Formula & Symmetry & System & Functional & Remark & Result & observed \\
\hline
B2NP & Amm2 & - & rVV10 & - & formation energy -0.26 eV per atom & - \\
α-PbO2-type stannic oxide & Pbcn & - & DFT-PBEsol & - & calculated density 6.970 g/cm^3; mean NN distance 2.043 angstrom; lattice constant a 4.748 angstrom; b-axis length 5.757 angstrom; c lattice constant 5.254 angstrom; minimum Sn–neighbor distance d_min 2.043 angstrom & a = 4.714, b = 5.727, c = 5.214 Å (powder, X-ray diffraction, on the paper's own axes); SnO2 (tetragonal, P42/mnm): density = 6.85 g/cm³ (298 K) \\
FeNiO2 & C2/m & - & RPBE & - & average volume per atom 9.9 Å³/atom & - \\
TiSiC2 & P63mc & -1.5% [0001] uniaxial strain & DFT (LDA) & - & calculated minimum direct band gap 1.164 eV & - \\
Ge2SSe & - & 2D sheet, ε_xx = +4%, other strain components zero, x ∥ shortest lattice vector & DFT (LDA) & - & softest optical mode frequency at q = 0 (negative if unstable) 62.16 1/cm & - \\
Bi4SSeTe4 & C2/m & under 2 GPa pressure & PBE+D3(BJ) & - & lattice constant a 19.45 angstrom; b-axis length 4.224 angstrom; c lattice constant 7.314 angstrom; calculated density 8.118 g/cm^3; mean NN distance 3.002 angstrom; minimum first-shell distance around S 2.979 angstrom & - \\
Ti2SiGe & P-6m2 & - & rev-vdW-DF2 & doubtful & electronic DOS in a window of about ±0.2 eV centered on the Fermi energy 0.454 states/eV per atom & - \\
Ti3CoPd2Ge3 & Amm2 & -0.5% [100] uniaxial strain & DFT-PBE & - & lattice constant a 3.713 angstrom; b-axis length 11.48 angstrom; c lattice constant 6.400 angstrom; calculated density 7.709 g/cm^3; mean NN distance 2.496 angstrom; minimum first-shell distance around Pd 2.503 angstrom & - \\
Hg5SSe4 & I-4m2 & - & PET-OMAD-S (machine-learned potential) & - & average volume per atom 28.1 Å³/atom & - \\
Mo4IrPt3 & Pmm2 & -1.5% (001) biaxial strain & DFT (LDA) & - & average volume per atom 14.2 Å³/atom & - \\
SbSeI & Pnma & +1% uniaxial strain along [100] & PBE+D3(BJ) & - & E(ε) − E(0) 0.239 meV/atom; uniaxial stress (+ tensile, − compressive) 0.274 GPa & - \\
SrBaTi2O6 & P4/mmm & - & DFT-PBEsol & - & calculated density 5.681 g/cm^3; mean NN distance 2.119 angstrom; lattice constant a 3.935 angstrom; c lattice constant 7.866 angstrom; mean distance d_avg of the 6 nearest atoms from the Ti site 1.967 angstrom & - \\
In2Sn2O7 & Fd-3m & - & HSE06@PBE & - & calculated band gap 2.01 eV & - \\
wurtzite mercuric telluride & - & Cmc21 symmetry before relaxation & DFT-PBEsol & - & average volume per atom 34.6 Å³/atom & HgTe (F-43m): volume = 33.70 Å³/atom (diffraction) \\
Ru2Pd3Si10 & I4/mmm & - & DFT (LDA) & - & calculated density 5.845 g/cm^3; mean NN distance 2.426 angstrom; lattice constant a 3.986 angstrom; c lattice constant 28.68 angstrom; mean distance d_avg of the 8 nearest atoms from the Pd site 2.475 angstrom & - \\
Ge5Si3 & P3m1 & -3.6% [0001] uniaxial strain, lateral dimensions fixed & PET-OMat-S (machine-learned potential) & - & softest optical mode frequency at q = 0 (negative if unstable) 51.84 1/cm & - \\